DFT (PBE) predicts that SnGeSe4 (space group I-4) (+0.75% biaxial strain in the (001) plane) has a cell length a of 6.237 Å, a c lattice constant of 9.949 Å, a ρ of 4.352 g/cc, an average nearest-neighbor distance ⟨d_NN⟩ of 2.427 Å, a shortest bond length from Sn to its first coordination sphere of 2.588 Å and a maximum first-shell Sn–neighbour separation r_max of 2.588 Å.

r2SCAN meta-GGA gives CMo4N3Zr8 (space group P-3m1) (pressurized to 16 GPa) a cell length a of 3.126 Å, a c lattice constant of 27.98 Å, a ρ of 8.187 g/cc, an average nearest-neighbor distance ⟨d_NN⟩ of 2.387 Å, a shortest bond length from Zr to its first coordination sphere of 2.239 Å and a maximum first-shell Zr–neighbour separation r_max of 2.253 Å.

PBE+U gives Ca2Co3LiO6 (space group Fmmm) a cell length a of 8.188 Å, a b-axis lattice constant of 10.62 Å and a c lattice constant of 12.77 Å.

DFT-LDA gives GeNbSiZr (space group Pmm2) (pressurized to 12 GPa) a cell length a of 3.665 Å, a b-axis lattice constant of 7.386 Å, a c lattice constant of 4.613 Å, a ρ of 7.574 g/cc, an average nearest-neighbor distance ⟨d_NN⟩ of 2.597 Å and a shortest bond length from Ge to its first coordination sphere of 2.591 Å.

DFT (PBEsol) gives CGeSi2 (space group Pm) (under biaxial strain of -0.75% in the (001) plane) a cell length a of 6.165 Å, a b-axis lattice constant of 3.377 Å, a c lattice constant of 8.472 Å, a ρ of 3.977 g/cc, an average nearest-neighbor distance ⟨d_NN⟩ of 2.022 Å and a shortest bond length from C to its first coordination sphere of 1.889 Å.

rev-vdW-DF2 gives IIn2P (space group P-6m2) (pressurized to 1 GPa) a cell length a of 4.168 Å, a c lattice constant of 18.92 Å, a ρ of 4.521 g/cc, an average nearest-neighbor distance ⟨d_NN⟩ of 2.802 Å, a shortest bond length from I to its first coordination sphere of 3.118 Å and a maximum first-shell I–neighbour separation r_max of 3.118 Å.

DFT (PBEsol) predicts that AgCoCu (space group Imm2) has a cell length a of 2.635 Å, a b-axis lattice constant of 3.575 Å, a c lattice constant of 8.232 Å, a ρ of 9.866 g/cc and an average nearest-neighbor distance ⟨d_NN⟩ of 2.559 Å.

DFT (PBE) predicts that N2TaW (space group P3m1) has a cell length a of 3.064 Å, a c lattice constant of 6.201 Å, a ρ of 12.94 g/cc, an average nearest-neighbor distance ⟨d_NN⟩ of 1.978 Å, a shortest bond length from Ta to its first coordination sphere of 1.991 Å and a maximum first-shell Ta–neighbour separation r_max of 2.088 Å.

DFT (PBEsol) gives ZrMoO5 (space group Pm) (+2% biaxial strain in the (010) plane) a cell length a of 4.000 Å, a b-axis lattice constant of 3.748 Å, a c lattice constant of 6.606 Å, a ρ of 4.519 g/cc, an average nearest-neighbor distance ⟨d_NN⟩ of 1.884 Å and a shortest bond length from O to its first coordination sphere of 1.769 Å.

DFT (PBEsol) predicts that Hf2LaNaO6 (space group P4/mmm) has a cell length a of 4.059 Å, a c lattice constant of 8.259 Å, a ρ of 7.505 g/cc and an average nearest-neighbor distance ⟨d_NN⟩ of 2.199 Å.

DFT (PBEsol) gives Cr2K3NaO8 (space group P-3m1) (+2% [0001] uniaxial strain) a cell length a of 5.801 Å, a c lattice constant of 7.634 Å, a ρ of 2.779 g/cc, an average nearest-neighbor distance ⟨d_NN⟩ of 1.925 Å, a shortest bond length from K to its first coordination sphere of 2.616 Å and a maximum first-shell K–neighbour separation r_max of 2.919 Å. In the lab, unstrained Cr2K3NaO8 (hexagonal, P-3m1) shows a density of 2.767 g/cm³. In the lab, unstrained Cr2K3NaO8 (P-3m1) shows a = 5.858, c = 7.523 Å (diffraction).

DFT (PBE) gives C54 titanium disilicide (space group Fddd) (under biaxial strain of +1% in the (001) plane) a cell length a of 4.854 Å, a b-axis lattice constant of 8.350 Å, a c lattice constant of 8.537 Å, a ρ of 3.994 g/cc, an average nearest-neighbor distance ⟨d_NN⟩ of 2.545 Å and a shortest bond length from Si to its first coordination sphere of 2.537 Å. Experiment gives TiSi2 (Fddd) a = 4.8, b = 8.27, c = 8.55 Å (quoted from Rosenkranz and Frommeyer, on the paper's own axes). Experiment gives unstrained TiSi2 (orthorhombic, Fddd) a density of 4.15 g/cm³ (theoretical density).

DFT (PBEsol) predicts that 21R-SiC (space group R3m) has a cell length a of 3.079 Å, a c lattice constant of 52.86 Å, a ρ of 3.223 g/cc, an average nearest-neighbor distance ⟨d_NN⟩ of 1.885 Å and a minimum distance from Si to any other atom of 1.884 Å. In the lab, it shows a = 3.079, c = 52.88 Å (21R). In the lab, SiC (4-layer polytype, P63mc) shows a density of 3.21 g/cm³ (ceramic, sintered, mixed 4H/6H, powder with 0.6 wt% O).

PBE+D3(BJ) gives NbS7SeW3 (space group P3m1) a cell length a of 3.203 Å, a c lattice constant of 24.23 Å, a ρ of 7.310 g/cc, an average nearest-neighbor distance ⟨d_NN⟩ of 2.432 Å, a shortest bond length from S to its first coordination sphere of 2.408 Å and a maximum first-shell S–neighbour separation r_max of 2.445 Å.

PBE+U gives GdEu2VC7 (space group Cmcm) a cell length a of 3.708 Å, a b-axis lattice constant of 13.10 Å and a c lattice constant of 12.75 Å.

r2SCAN meta-GGA predicts that N2Na4ReS (space group P4/mmm) has a cell length a of 3.902 Å, a c lattice constant of 8.749 Å, a ρ of 4.215 g/cc and an average nearest-neighbor distance ⟨d_NN⟩ of 2.321 Å.

DFT (PBE) predicts that AlGaNP (space group Pmm2) has a cell length a of 3.511 Å, a b-axis lattice constant of 3.570 Å, a c lattice constant of 4.949 Å, a ρ of 3.793 g/cc, an average nearest-neighbor distance ⟨d_NN⟩ of 2.084 Å and a shortest bond length from N to its first coordination sphere of 1.977 Å.

DFT (PBE) predicts that Ag6Se5Te (space group P3m1) (under biaxial strain of -3% in the (0001) plane) has a cell length a of 4.300 Å, a c lattice constant of 19.42 Å, a ρ of 6.246 g/cc, an average nearest-neighbor distance ⟨d_NN⟩ of 2.556 Å, a shortest bond length from Ag to its first coordination sphere of 2.558 Å and a maximum first-shell Ag–neighbour separation r_max of 2.761 Å.

DFT (PBEsol) gives Co5Ni3SiGe3 (space group P3m1) a cell length a of 3.928 Å, a c lattice constant of 9.919 Å, a ρ of 8.979 g/cc, an average nearest-neighbor distance ⟨d_NN⟩ of 2.330 Å, a shortest bond length from Si to its first coordination sphere of 2.274 Å and a maximum first-shell Si–neighbour separation r_max of 2.600 Å.

DFT (PBE) predicts that Hf5ZrN6 (space group P-6m2) has a cell length a of 3.156 Å, a c lattice constant of 16.35 Å, a ρ of 12.57 g/cc, an average nearest-neighbor distance ⟨d_NN⟩ of 2.271 Å, a shortest bond length from Zr to its first coordination sphere of 2.296 Å and a maximum first-shell Zr–neighbour separation r_max of 2.296 Å.

r2SCAN meta-GGA gives K2Sr8Si3S5 (space group Fmm2) a cell length a of 12.21 Å, a b-axis lattice constant of 16.02 Å, a c lattice constant of 11.10 Å, a ρ of 3.132 g/cc, an average nearest-neighbor distance ⟨d_NN⟩ of 2.863 Å and a shortest bond length from Sr to its first coordination sphere of 2.762 Å.

r2SCAN meta-GGA gives Ca2F2O (space group Cmmm) (pressurized to 4.5 GPa) a cell length a of 3.557 Å, a b-axis lattice constant of 12.72 Å, a c lattice constant of 2.979 Å, a ρ of 3.307 g/cc, an average nearest-neighbor distance ⟨d_NN⟩ of 2.278 Å and a shortest bond length from Ca to its first coordination sphere of 2.184 Å.

DFT (PBEsol) gives Hf3TiN2 (space group Amm2) (+2.4% uniaxial strain along [001]) a cell length a of 3.162 Å, a b-axis lattice constant of 7.460 Å, a c lattice constant of 7.394 Å, a ρ of 11.64 g/cc, an average nearest-neighbor distance ⟨d_NN⟩ of 2.168 Å and a shortest bond length from N to its first coordination sphere of 2.108 Å.

DFT (PBEsol) gives In3O6Sc (space group R3) (-2% [0001] uniaxial strain) a cell length a of 5.493 Å, a c lattice constant of 14.22 Å, a ρ of 6.510 g/cc, an average nearest-neighbor distance ⟨d_NN⟩ of 2.101 Å, a shortest bond length from In to its first coordination sphere of 2.124 Å and a maximum first-shell In–neighbour separation r_max of 2.269 Å.